Calculated properties

Crystal	Space group	System	Theory	Remark	Result	experiment
tetragonal HgPbS₂	P4̄m2, tetragonal	-	vdW-DF-cx	-	electron band mass 0.27 m_0	-
hexagonal Ga₂La	P6/mmm, hexagonal	+2% uniaxial strain along [1-100]	SG4	without LO-TO splitting	top zone-centre optical mode 243 cm^-1	-
monoclinic Ca₃Cd₂Ge₄	C2/m, monoclinic	-	r2SCAN	-	theoretical density 5.026 g/cc; mean nearest-neighbour distance 2.770 Å; lattice constant a 11.68 Å; lattice parameter b 4.365 Å; c-axis length 8.549 Å; β (conventional cell) 105.6 degrees	-
SrCu2GeSe4	P3221	-	MS0	doubtful: the cell isn't fully relaxed	E_form -0.71 eV per atom	-
cubic HfNbO₆Pb₂	Fm3̄m, cubic	-	LDA	-	volume 13.3 A^3/atom	-
trigonal lanthanum scandate (LaScO₃)	P3m1, trigonal	-	PBEsol	-	minimum optical phonon frequency ω_min at the Γ point (imaginary modes negative) 133.7 cm^-1; mean electronic dielectric constant ε∞ 5.080; n_avg (long-wavelength limit, mean over directions) 2.254; linear birefringence (e-ray index minus o-ray index) -0.054	LaScO3 (Pnma): refractive index = 2.11 (film, ellipsometry at 400 nm)
Sc4SbTe3	Pmm2	-	PBEsol	-	E_form -1.19 eV per atom	-
trigonal AlB₂N₂P	P3m1, trigonal	-	MACE-MPA-0 (machine-learned potential)	-	volume 9.4 A^3/atom	-
YBr3	Pmmn	-	HSE06	-	calculated bandgap 4.27 eV	-
orthorhombic AlNi₅	Pmmn, orthorhombic	-	rev-vdW-DF2	-	density of states N(E) averaged over approximately EF ± 0.4 eV 1.346 states/eV per atom; degree of spin polarisation around EF -22.10 %; maximum atom-resolved spin moment 0.255 μ_B	-
tetragonal ordered AgCl₀.₅I₀.₂₅Br₀.₂₅	I4̄, tetragonal	-	r2SCAN	-	volume 29.6 A^3/atom	-
C15 Co₂Nb	Fd3̄m, cubic	-	HSE06	-	compression modulus 254 GPa	-